Computed values

## Ca₃SbBr₃ (space group Pm-3m, cubic)
SevenNet-0 (machine-learned potential) results
formation energy: -1.75 eV per atom

## BaSc₂HfO₆ (space group Pmc2₁, orthorhombic), F_O defect (site 3 of 4), F doping level: 8.33%
PBEsol results
computed largest Eg near the Fermi energy: 3.647 eV
computed gap between the highest occupied and lowest unoccupied levels: 0.000 eV

## CaSb3 (space group C2/m), neutral O interstitial, 32-atom cell
r2SCAN results
remark: doubtful: the cells may differ in a second way, such as a distortion that only some of them made, so their differences needn't come from the stated change
largest atomic shift in the host crystal: 0.627 Å

## TlCdInBr6, (11-20) film, about 10 Å thick, with I for the outermost Br
r2SCAN results
E_vac − E_CBM: 3.97 eV

## Ba₂AgIn₂ (space group C2/m, monoclinic), Mg_In defect (3-fold site), 1 out of 12
HISS results
DOS near EF (about ±0.4 eV): 0.454 states/eV per atom

## Ta₃MoSi₂(110) slab (space group Fmm2, orthorhombic), thickness t = 8.7 Å
r2SCAN+SOC results
DOS near EF (about ±0.2 eV): 0.567 states/eV per atom

## YNi4GaAl2 (space group R-3m)
HSE06 results
remark: doubtful: it includes the strain energy of another functional's geometry
formation energy: -0.56 eV per atom

## K₂CdO₂ (space group Pbcn, orthorhombic)
HSE06 results
cell volume per atom: 19.3 Å³ per atom
observed: volume 19.20 Å³/atom (diffraction)

## CaMgY₂(110) slab (space group P4/mmm, tetragonal), thickness t = 5.3 Å
vdW-DF3-opt2 results
remark: doubtful: it includes the strain energy of another functional's geometry
γ_surf: 0.82 J m⁻²

## GaBPSb (space group Cm, monoclinic), Sn_Sb defect (site 3 of 3), 1 out of 6
WC results
DOS near EF (about ±0.4 eV): 0.105 states/eV per atom

## TiHfTaSe₆ (space group P3m1, trigonal), neutral Hᵢ defect, 36-atom simulation cell, with respect to the elemental phases
MACE-MPA-0 (machine-learned potential) results
remark: doubtful: it includes the strain energy of another functional's geometry
E_f: 0.43 eV

## HfIrSn(110) slab (space group F-43m, cubic), thickness t = 4.5 Å
r2SCAN+SOC results
DOS near EF (about ±0.2 eV): 1.249 states/eV per atom

## orthorhombic indium monosulfide, Pt_In defect, 1 out of 16
MACE-MPA-0 (machine-learned potential) results
remark: doubtful: it relaxed to a cell whose proportions differ from the given one's by over 8%
substitutional energy: 1.39 eV

## MoPt₃Pd₃ (space group P6₃/m, hexagonal)
EAM (force field) results
remark: without LO-TO splitting
highest-frequency Γ mode without LO–TO splitting: 189 cm-1

## La₁₂Y₃Sc (space group P4/mmm, tetragonal), neutral v_La defect (site 3 of 5), 32-atom simulation cell
r2SCAN results
DOS near EF (about ±0.4 eV): 1.414 states/eV per atom

## Nb₄N₅(100) slab (space group I4/m, tetragonal), thickness t = 3.4 Å
PBEsol results
WF: 2.99 eV